How well do first-principles methods describe C7H7Br (P21)?

Volume: calculated: r2SCAN+rVV10 10.4 Å³/atom | measured: 11.23 Å³/atom (150 K, diffraction)